Calculated properties

r²SCAN+rVV10 shifted to the HSE06 gap predicts that tetragonal CeP2Se6 (P4_2/m, tetragonal) has a no(589 nm) of 2.42 and an index of refraction along c at a wavelength of 589 nm of 2.06.

r²SCAN+U shifted to the HSE06 gap predicts that UNbO5 (P2221) has a na(589 nm) of 2.32, a refractive index n along [010] at λ = 589 nm of 2.18 and an index of refraction along c at a wavelength of 589 nm of 2.21.

r²SCAN+U shifted to the HSE06 gap predicts that Mo4O4(PO4)5 (Cc) has a refractive index at 589 nm in a direction 19° from the a axis of 2.01, a refractive index n along [010] at λ = 589 nm of 2.07 and a refractive index at 589 nm at 49° to the c axis of 2.14.

r²SCAN shifted to the HSE06 gap predicts that LiPdRhO4 (Imma) has a na(589 nm) of 3.53, a refractive index n along [010] at λ = 589 nm of 3.52 and an index of refraction along c at a wavelength of 589 nm of 3.69.

r²SCAN+rVV10 shifted to the HSE06 gap gives rhombohedral BeBr6GeRb2 (R3, rhombohedral) a no(589 nm) of 1.91 and an index of refraction along c at a wavelength of 589 nm of 1.84.

r²SCAN+rVV10 shifted to the HSE06 gap gives orthorhombic AlGeI (Cmcm, orthorhombic) a na(589 nm) of 3.32, a refractive index n along [010] at λ = 589 nm of 2.92 and an index of refraction along c at a wavelength of 589 nm of 3.06.

r²SCAN shifted to the HSE06 gap gives Na2Mo2O7 (P-1) a refractive index at 589 nm at 28° to the c axis of 1.77, a n(589 nm, E nearly ⊥ ac) of 1.86 and a refractive index at 589 nm in a direction 18° from the a axis of 1.88.

r²SCAN shifted to the HSE06 gap predicts that tetragonal Cr2NaO8Pm (I-4m2, tetragonal) has a no(589 nm) of 2.11 and an index of refraction along c at a wavelength of 589 nm of 2.24.

r²SCAN+rVV10 shifted to the HSE06 gap gives C6H12Cl2GeSe2 (Cmc21) a na(589 nm) of 2.34, a refractive index n along [010] at λ = 589 nm of 1.88 and an index of refraction along c at a wavelength of 589 nm of 1.94.

r²SCAN shifted to the HSE06 gap gives monoclinic DyF7Pt (P2_1/c, monoclinic) a refractive index n along [010] at λ = 589 nm of 1.64, a principal refractive index at 589 nm (axis nearly normal to the ab plane) of 1.64 and a refractive index at 589 nm in a direction 8° from the a axis of 1.65.

r²SCAN shifted to the HSE06 gap with spin–orbit coupling predicts that monoclinic Bi2Se4Zn (C2/m, monoclinic) has a refractive index at 589 nm at 16° to the c axis of 4.49, a refractive index n along [010] at λ = 589 nm of 5.31 and a refractive index at 589 nm in a direction 10° from the a axis of 5.36.

r²SCAN+rVV10 shifted to the HSE06 gap gives Rb2GaSb2 (Pnma) a na(589 nm) of 4.12, a refractive index n along [010] at λ = 589 nm of 2.46 and an index of refraction along c at a wavelength of 589 nm of 3.22.

r²SCAN shifted to the HSE06 gap gives orthorhombic copper tantalum sulfide (Pmn2_1, orthorhombic) a na(589 nm) of 3.89, a refractive index n along [010] at λ = 589 nm of 3.96 and an index of refraction along c at a wavelength of 589 nm of 4.05. Experimentally, Cu3TaS4 (P-43m) has a refractive index of 2.45 (film, at 477 nm, optical interference fringes).

r²SCAN shifted to the HSE06 gap gives Gd2B4O9 (P-1) a refractive index at 589 nm for light polarized at 49° to b of 1.76, a refractive index at 589 nm in a direction 21° from the a axis of 1.79 and a refractive index at 589 nm at 24° to the c axis of 1.79.

r²SCAN+U shifted to the HSE06 gap predicts that trigonal barium ferroniobate (P-3m1, trigonal) has a no(589 nm) of 2.25 and an index of refraction along c at a wavelength of 589 nm of 2.28.

r²SCAN shifted to the HSE06 gap gives tetragonal Be2CuGaS4 (I-42m, tetragonal) a no(589 nm) of 2.48 and an index of refraction along c at a wavelength of 589 nm of 2.50.

r²SCAN+rVV10 shifted to the HSE06 gap predicts that triclinic C13H10BrN3O2 (P-1, triclinic) has a refractive index at 589 nm in a direction 29° from the a axis of 1.55, a refractive index at 589 nm for light polarized at 38° to b of 1.96 and a refractive index at 589 nm for light polarized at 52° to b of 2.29.

r²SCAN shifted to the HSE06 gap gives CuTa2O6 (Pmmm) a na(589 nm) of 2.24, a refractive index n along [010] at λ = 589 nm of 2.18 and an index of refraction along c at a wavelength of 589 nm of 2.19.

r²SCAN+rVV10 shifted to the HSE06 gap gives trigonal Ga2Mg2S3Se2 (P-3m1, trigonal) a no(589 nm) of 2.50 and an index of refraction along c at a wavelength of 589 nm of 2.54.

r²SCAN+rVV10 shifted to the HSE06 gap predicts that tetragonal Br5In4K (I4/m, tetragonal) has a no(589 nm) of 2.54 and an index of refraction along c at a wavelength of 589 nm of 2.68.

r²SCAN+rVV10 shifted to the HSE06 gap predicts that tetragonal GaInLi2Se4 (I-4, tetragonal) has a no(589 nm) of 2.47 and an index of refraction along c at a wavelength of 589 nm of 2.50.

r²SCAN+rVV10 shifted to the HSE06 gap gives Na3Tl3SnCl8 (R-3m) a no(589 nm) of 1.95 and an index of refraction along c at a wavelength of 589 nm of 1.99.

r²SCAN shifted to the HSE06 gap gives orthorhombic Ba2F8Hf (Pnma, orthorhombic) a na(589 nm) of 1.57, a refractive index n along [010] at λ = 589 nm of 1.58 and an index of refraction along c at a wavelength of 589 nm of 1.58.

r²SCAN+U+rVV10 shifted to the HSE06 gap gives monoclinic I5K2V (C2, monoclinic) an index of refraction for 589 nm light polarized perpendicular to the bc-plane of 2.00, a refractive index n along [010] at λ = 589 nm of 2.08 and an index of refraction along c at a wavelength of 589 nm of 2.10.

r²SCAN+U+rVV10 shifted to the HSE06 gap gives trigonal FeI6Rh (P-31m, trigonal) a no(589 nm) of 2.61 and an index of refraction along c at a wavelength of 589 nm of 2.78.

r²SCAN shifted to the HSE06 gap predicts that Cs4V2O3(SO4)4 (P-1) has a refractive index at 589 nm at 29° to the c axis of 1.69, a refractive index at 589 nm in a direction 45° from the a axis of 1.73 and a refractive index at 589 nm for light polarized at 34° to b of 1.73.

r²SCAN shifted to the HSE06 gap predicts that tetragonal CsF2 (I4/mmm, tetragonal) has a no(589 nm) of 1.43 and an index of refraction along c at a wavelength of 589 nm of 1.84.

r²SCAN+U+rVV10 shifted to the HSE06 gap predicts that monoclinic CrCl3·6H2O (C2/c, monoclinic) has a refractive index at 589 nm in a direction 18° from the a axis of 1.60, a refractive index n along [010] at λ = 589 nm of 1.62 and a refractive index at 589 nm at 23° to the c axis of 1.72.

r²SCAN shifted to the HSE06 gap gives Cu2MgSiSe4 (I-42m) a no(589 nm) of 2.82 and an index of refraction along c at a wavelength of 589 nm of 2.93.

r²SCAN+rVV10 shifted to the HSE06 gap predicts that Ba3Al2P4 (Pnma) has a na(589 nm) of 3.30, a refractive index n along [010] at λ = 589 nm of 3.26 and an index of refraction along c at a wavelength of 589 nm of 3.17.

r²SCAN+U shifted to the HSE06 gap predicts that V3Sb(PO4)4 (Pm) has an index of refraction for 589 nm light polarized perpendicular to the bc-plane of 1.85, an index of refraction along c at a wavelength of 589 nm of 1.86 and a refractive index n along [010] at λ = 589 nm of 1.86.

r²SCAN+rVV10 shifted to the HSE06 gap predicts that tetragonal Cs2FI5Pa (I4mm, tetragonal) has a no(589 nm) of 1.84 and an index of refraction along c at a wavelength of 589 nm of 1.81.